First-principles data

Calculations on ScGaAl2N4 in P-42m, #111 ((001) in-plane biaxial strain of +0.8%) with DFT (PBEsol) yield an atomic volume of 11.7 A^3/atom.
Calculations on CoTi in Pm-3m, #221 with DFT (PBEsol) yield a DOS near EF (about ±0.2 eV) of 1.172 states/eV per atom, a Fermi velocity averaged over the Fermi surface of 3.252 10⁵ m/s, a single-crystal elastic constant C11 of 232.0 GPa, a single-crystal elastic constant C12 of 155.1 GPa and a single-crystal elastic constant C44 of 65.66 GPa. Experimentally, it has a C11 of 203 GPa (rectangular parallelepiped resonance), a C12 of 129 GPa (rectangular parallelepiped resonance) and a C44 of 68 GPa (rectangular parallelepiped resonance).
Calculations on FePtB2 in Amm2, #38 (keeping the FeNiB2 lattice) with DFT (PBEsol) yield a magnetization M of 0.16 μB/atom.
Calculations on ordered Hf0.25Zr0.75O2 in P-42m, #111 ((001) in-plane biaxial strain of +2%) with DFT-LDA yield a strain energy per atom of 7.940 meV/atom and an average in-plane normal stress (+ tensile, − compressive) of 7.056 GPa.
With GLLB-SC, we obtain for Li4SiGeO6 in Cm, #8 (remark: doubtful: the differences between the cells may be largely numerical noise or rounding) an electron band mass of 0.65 mₑ.
Calculations on Cu2CdSnO4 in P4mm, #99 with DFT (r2SCAN) (remark: doubtful) yield a maximum local spin moment of 0.229 μ_B.
With GFN1-xTB (tight binding), we obtain for InGaAlP3 in P3m1, #156 an atomic volume of 23.2 A^3/atom.
Calculations on K2As2SnS6 in P-3, #147 with DFT (PBEsol) yield an ε(0) of 12.1.
With DFT (PBE), we obtain for LuYAl2O6 in R32 (at 1.5 GPa) an atomic volume of 10.2 A^3/atom.
With AM05, we obtain for LiSb3O8 in P21/c, #14 (external pressure of 9 GPa) a theoretical minimum direct energy gap of 1.517 eV.
Calculations on SnSi2Ge3 in Cc (+0.75% biaxial strain in the (001) plane) with DFT (PBE) yield a strain energy per atom of 1.193 meV/atom and an average in-plane normal stress (+ tensile, − compressive) of 1.126 GPa.
With PBE+D4, we obtain for ordered InAs0.6Sb0.4 in Imm2, #44 (remark: doubtful: it includes the strain energy of another functional's geometry) a ΔHf of -0.09 eV/atom.